DFT results

Formula; Symmetry; Theory; V/N [Å³ per atom]; observed
Au; Fm-3m; DFT-LDA; 17; volume = 16.96 Å³/atom (diffraction)
Zn2MoO4(SeO3); P21; r2SCAN meta-GGA; 14; volume = 13.87 Å³/atom (293 K, diffraction)
hexagonal close-packed Tm; -; r2SCAN+D4; 30; volume = 30.10 Å³/atom (diffraction)
β-AuTi3; Pm-3n; PET-OMATPES (a learned potential that was trained on r2SCAN), at its own relaxed structure and not DFT's; 16; volume = 16.54 Å³/atom (diffraction)
rock-salt BaO; -; vdW-DF-cx; 21; -
FeOCl; Pmmn; BEEF-vdW; 18; volume = 16.47 Å³/atom (diffraction)
orthorhombic I; -; HSE06 hybrid DFT; 49; volume = 42.63 Å³/atom (diffraction)
Rb2Zn3Se4O12; P21/c; vdW-DF-cx; 17; volume = 17.32 Å³/atom (293 K, diffraction)